Task: estimate the PET-OMat-S (machine-learned potential) result for Sr2TiRuO6 (space group P4/mmm) (+1.6% biaxial strain in the (001) plane).
Answer: average volume per atom 13 Å^3/atom

Q: What does DFT-PBEsol give for LiSbTe<sub>2</sub> (space group No. 227)?
A: The average volume per atom is 27 Å^3/atom.

Q: What does EAM (force field) give for AuAg (space group No. 187)?
A: The average volume per atom is 17 Å^3/atom.

Q: What does PET-OMAD-S (machine-learned potential) give for HfSn3O8 (space group P-42m) (at 4 GPa)?
A: The average volume per atom is 11 Å^3/atom.

Q: What does PET-MAD-S 1.6 (machine-learned potential) give for CsAlO<sub>2</sub> (space group No. 227)?
A: The average volume per atom is 17 Å^3/atom.
Experimentally, it has a volume of 16.60 Å³/atom (diffraction).

Task: estimate the Stillinger-Weber (force field) result for ordered CdS<sub>0.25</sub>Se<sub>0.25</sub>Te<sub>0.5</sub> (space group No. 6) (-1.2% biaxial strain parallel to (001)).
Answer: average volume per atom 29 Å^3/atom

Q: What does DFT-PBE give for WCo7 (space group Pmm2) (+0.5% biaxial strain in the (100) plane)?
A: The average volume per atom is 11 Å^3/atom.

Q: What does SevenNet-l3i5 (machine-learned potential) give for Fe<sub>3</sub>Ni<sub>3</sub>AlSb (space group No. 38) (-0.75% biaxial strain parallel to (001))?
A: The average volume per atom is 12 Å^3/atom.

Q: What does MACE-MPA-0 (machine-learned potential) give for ZrSi<sub>6</sub>C<sub>7</sub> (space group No. 160)?
A: The average volume per atom is 11 Å^3/atom.

Task: estimate the BLYP+D3(BJ) result for SiO<sub>2</sub> (space group No. 180).
Answer: average volume per atom 14 Å^3/atom
Experiment gives it a volume of 13.23 Å³/atom (diffraction).

Q: What does LAK give for hexagonal WC (space group No. 187)?
A: The average volume per atom is 11 Å^3/atom.
When it is measured, the volume is 10.32 Å³/atom (diffraction).

Task: estimate the PET-MAD-S 1.6 (machine-learned potential) result for In4Ga2P3As3 (space group Cm).
Answer: average volume per atom 25 Å^3/atom